Simulation summary

According to r2SCAN, TaNb2Ru9 in Cmmm has an average volume per atom of 15 Å³/atom.
At the r2SCAN level, a 2D slab of Ge2SeTe shows a hole effective mass (harmonic mean over directions) of 0.143 m₀.
In experiments on AuCd3 (P63cm), the volume is 20.38 Å³/atom (diffraction). At the PBEsol level, AuCd3 in Pm-3m shows an average volume per atom of 19 Å³/atom.
According to PBEsol, MgZnO2 in P4/mmm ((001)-plane biaxial strain: +3%) has a strain perpendicular to the (001) plane of -2.372 %.
At the PET-OMAD-S (machine-learned potential) level, rock-salt GeC in Fm-3m shows a GH of 142.1 GPa, a VRH Young's modulus of 336.3 GPa, an elastic stiffness c11 of 315.1 GPa, an elastic stiffness c12 of 107.8 GPa, an elastic stiffness c44 of 175.6 GPa and an isotropic Poisson ratio (VRH) of 0.183.
Experiment gives unstrained Ca2SnO4 (Pbam) a volume of 13.02 Å³/atom (diffraction). According to PET-MAD-S 1.6+D3(BJ) (machine-learned potential), Ca2SnO4 in Pbam ([001] axis strained uniaxially by -1.5%) has an average volume per atom of 13 Å³/atom.
Experiment gives InGaO3 (β-Ga2O3 type, C2/m) a band gap of 3.3 eV (approximate). According to PBE, hexagonal InGaO3 in P63/mmc has a calculated Eg of 1.5 eV.
According to PBE+D3(BJ), Ge3Si3N8 in Pm has a calculated direct gap Eg,dir of 3.339 eV.
According to PBE, Ba2ZrTiO6 in Amm2 ((100)-plane biaxial strain: +1%) has a cell parameter a of 8.092 angstrom, a length of lattice vector b of 5.976 angstrom, a lattice parameter c of 6.024 angstrom, a D_calc of 5.811 g cm⁻³, a mean distance to the closest neighbouring atom of 2.133 angstrom and a shortest Ba–neighbor distance in the first coordination shell of 2.824 angstrom.
At the LDA level, ScIn3C3 in P-6m2 shows an average volume per atom of 17 Å³/atom.
At the PBE level, a 2D slab of HfSnSe2Te2 shows an electron work function of 5.5 eV.
According to revPBE, Ba3Sr3Mn2N6 in P-6 (remark: doubtful: it includes the strain energy of another functional's geometry) has a formation energy of -0.8 eV/atom.
According to vdW-DF, Li2CrO2 in P-3m1 has an electronic DOS in a window of about ±0.2 eV centered on the Fermi energy of 0.897 states/eV per atom, a spin polarization ratio near the Fermi energy of 100 % and a maximum spin magnetic moment on a single atom of 3.719 μ_B.
According to r2SCAN+rVV10, TaWSSe3 in P3m1 ((0001)-plane biaxial strain: +2.25%) has an electronic DOS in a window of about ±0.2 eV centered on the Fermi energy of 0.414 states/eV per atom.
Experiment gives CuGaS2 (I-42d) a volume of 18.72 Å³/atom (diffraction). According to PBEsol, chalcopyrite CuGaS2 has an average volume per atom of 18 Å³/atom.
At the PET-OMAD-S+D3(BJ) (machine-learned potential) level, Sn5S3Se7 in Cm shows an incompressibility of 43 GPa.
At the PBEsol level, Ti4CN3 in Cmmm shows an average volume per atom of 9 Å³/atom.
According to LDA, In3GaSbP3 in R3m ((0001) biaxial strain, ε∥ = -1.5%, ε⊥ = 0) (remark: without LO-TO splitting) has a highest-frequency Γ mode without LO–TO splitting of 327 cm⁻¹.
According to optB88-vdW, MoSeTe in P-3m1 ((0001)-plane biaxial strain: -3.6%) has a calculated Eg of 0.7 eV.
At the PBE level, SnMoSe2S2 in P3m1 shows a calculated Eg of 0.0 eV.
According to LDA, NbSeTe in P-6m2 (P-6m2 ordering, 30% unlike pairs) (remark: doubtful: it includes the strain energy of another functional's geometry) has an energy measured from that of the P-6m2 ordering with an unlike-pair fraction of 35% of 1.695 meV/atom.
According to PW91, WMoIr2Co4 in Amm2 (remark: doubtful: it includes the strain energy of another functional's geometry) has a formation energy of -0.1 eV/atom.
At the PBE level, Ge2SeS in P4/mmm shows a frequency of the lowest Γ-point optical mode (negative values denote imaginary frequencies) of -135.3 cm⁻¹.
At the LDA level, InBPAs in P3m1 (remark: without LO-TO splitting) shows a highest-frequency Γ mode without LO–TO splitting of 705 cm⁻¹.